Simulation summary

Na2ZnCl4 (space group Cmmm)
functional: r2SCAN
volume: 23.6 Å³/atom

CdHgS2 (space group I-42d)
functional: PET-OMAD-S (machine-learned potential)
volume: 25.0 Å³/atom

Li2HgI4 (space group P-42m)
functional: PBEsol
volume: 35.2 Å³/atom

YZrBi (space group I4/mmm)
functional: HSE06
volume: 26.4 Å³/atom

Zn4SnGeO8 (space group C2/m)
functional: HSE06
volume: 11.1 Å³/atom

In3Ga3Al2As8 (space group R3m)
functional: r2SCAN
volume: 24.9 Å³/atom

BaB2SnO6 (space group R-3)
functional: LAK
volume: 13.1 Å³/atom

MgAg2SnS4 (space group P-42m)
functional: r2SCAN
volume: 23.8 Å³/atom

RuCu5 (space group Cmmm)
functional: MACE-MPA-0 (machine-learned potential)
volume: 12.4 Å³/atom

ZrSi2 (space group Cmcm), -1.5% uniaxial strain along [100]
functional: MS-B86bl
volume: 16.6 Å³/atom
experiment: unstrained ZrSi2 (Cmcm): volume = 16.79 Å³/atom (diffraction)

Na3Ba2CaP2Sb (space group Amm2)
functional: r2SCAN
volume: 28.5 Å³/atom

Mg3Zn2O5 (space group Immm), at 6 GPa
functional: r2SCAN
volume: 9.2 Å³/atom

WSSe (space group R3m), at 2 GPa
functional: r²SCAN+D3(BJ)
volume: 18.4 Å³/atom

MgHgTe2 (space group P3m1)
functional: LDA+SOC
volume: 32.7 Å³/atom

Pd2Cl5F3 (space group Cm), -2.4% biaxial strain in the (001) plane
functional: r2SCAN
volume: 18.9 Å³/atom

Ag2Zn3 (space group R-3m)
functional: HISS
volume: 15.6 Å³/atom

MgZn2O3 (space group I-4m2), at p = 5 GPa
functional: PET-OMat-S (machine-learned potential)
volume: 11.9 Å³/atom

HfSnO4 (space group Cmmm), at p = 3 GPa
functional: HSE06
volume: 12.1 Å³/atom

Li2ThGeSe2S2 (space group P2/m)
functional: r2SCAN
volume: 22.5 Å³/atom

BiFeO3 (space group Pm)
functional: CHGNet 0.3.0 (machine-learned potential)
remark: not the ground state
volume: 14.4 Å³/atom
experiment: BiFeO3 (R3c): volume = 12.40 Å³/atom (10 K, diffraction)

CaZrN2 (space group R-3m)
functional: PET-OMAD-S (machine-learned potential)
volume: 13.0 Å³/atom

V2Al3 (space group P4/m)
functional: HSE06
volume: 14.1 Å³/atom

PtSe (space group R3m)
functional: HSE06
volume: 18.9 Å³/atom

CaPtSn (space group P4/nmm)
functional: r2SCAN
volume: 24.5 Å³/atom

LaLiSTe (space group R-3m), +0.75% (10-10) biaxial strain
functional: PBEsol
volume: 26.9 Å³/atom

3R-WS2 (space group R3m), at p = 3 GPa
functional: LDA
volume: 16.2 Å³/atom
experiment: WS2 (R3m) at ambient pressure: volume = 17.74 Å³/atom (diffraction)

Mg2SbAs3 (space group C2)
functional: HSE06
volume: 25.7 Å³/atom

YIn3O6 (space group R3)
functional: HSEsol
volume: 12.8 Å³/atom

LiCa2PO (space group P4/mmm)
functional: MACE-MPA-0 (machine-learned potential)
volume: 17.6 Å³/atom

TiHf2 (space group Cmmm)
functional: HSE06
volume: 21.0 Å³/atom

Cu4Pt (space group C2/m)
functional: EAM (force field)
volume: 11.7 Å³/atom

Pb2SiC3 (space group P3m1)
functional: PET-MAD-S 1.6 (machine-learned potential)
volume: 16.3 Å³/atom